Computed values

r2SCAN predicts that ZrV3P2 [Pmn2_1] (no spin) has a shear modulus G of 114 GPa and an E-modulus of 286 GPa.
r2SCAN gives Co2(AsO4)Cl [P2_1/m] a magnetization M of 0.00 μB/atom.
r2SCAN gives Ag2Y2SnTe5 [R3m] (no spin) a theoretical density of 5.92 g/cc and an E_coh of 3.76 eV per atom.
r2SCAN+rVV10 predicts that VAsO4 [I41md] has a heat of formation of -1.96 eV per atom.
r2SCAN predicts that FeSiO3(OH) [Pm] has a magnetization M of 0.00 μB/atom.
HSE06 predicts that ThCl4 [I41/a] has a calculated smallest direct gap of 5.39 eV.
r2SCAN+U predicts that Fe3Al2Si3O12 [Ia-3d] has a mean atomic volume of 9.6 Å3/atom. Experimentally, it has a volume of 9.57 Å³/atom (293 K, diffraction).
PBE gives LaUSe2 [R-3m] a magnetization M of 0.00 μB/atom.
r2SCAN+D4 predicts that MoO2(OH)2·H2O [C2] has a magnetization M of 0.00 μB/atom.
PBE predicts that Ti2CoAl [Fm-3m] has a mean atomic volume of 14.9 Å3/atom.
PBE predicts that cubic MgZrF6 has a shear modulus G of 35 GPa and an E-modulus of 91 GPa.
r2SCAN+U predicts that K3CrOF5 [P-1] has a largest site-resolved magnetic moment of 2.40 μ_B, a magnetisation μ0M of 0.00 T and an energy advantage of parallel spin alignment over the best alternative arrangement of -5 meV per magnetic atom.
the RPA on formation and cohesion (on PBEsol's orbitals) predicts that Na2MgSn [F-43m] has an atomisation energy per atom within the random phase approximation (RPA) of 1.87 eV per atom.
r2SCAN gives SrNi2O4Br [P2_1/m] (remark: the magnetic order is undecided) a largest site-resolved magnetic moment of 0.81 μ_B, a magnetisation μ0M of 0.09 T and an energy advantage of parallel spin alignment over the best alternative arrangement of 0.0 meV per magnetic atom.
r2SCAN gives NaSr2ScSe4 [Cmmm] a magnetization M of 0.00 μB/atom.
HSE06 gives Ag2SnTe3 [Cc] a calculated band gap of 0.48 eV. As measured, Ag2SnTe3 (phase not stated) has a band gap of 0.08 eV (thermal gap, transport).